DFT results

- Pb3GeO5 (I4/mcm): PBEsol mean atomic volume 15.1 Å³ per atom [measured: Pb3GeO5 (P21): volume = 16.69 Å³/atom (diffraction)]
- TiMoSi4 (P21/m): PET-MAD-S 1.6 (machine-learned potential) mean atomic volume 13.9 Å³ per atom
- TiV2NbO8 (C2/m): PBE mean atomic volume 10.8 Å³ per atom
- sulphotsumoite (Bi3Te2S), (0001)-plane biaxial strain: -2.4%: PBE+D3+SOC mean atomic volume 31.5 Å³ per atom